{"compound": "triclinic C10H5Cl2NO2", "space_group": "P-1", "system": "at 2 GPa", "method": "evGW0@r²SCAN", "calculated smallest direct gap [eV]": 5.073}
{"compound": "trigonal Lu2O2S", "space_group": "P-3m1", "method": "HSEsol", "calculated smallest direct gap [eV]": 4.194, "experiment": "band gap = 4.48 eV (powder, diffuse reflectance)"}
{"compound": "monoclinic CoI3", "space_group": "C2/m", "system": "-0.8% uniaxial strain along [010]", "method": "DFT-HSE06", "calculated smallest direct gap [eV]": 1.653}
{"compound": "monoclinic ordered GeTe0.5S1.5", "space_group": "C2", "system": "-0.5% uniaxial strain along [010]", "method": "HSEsol", "calculated smallest direct gap [eV]": 2.658, "median energy of the optical transitions [eV]": 5.962}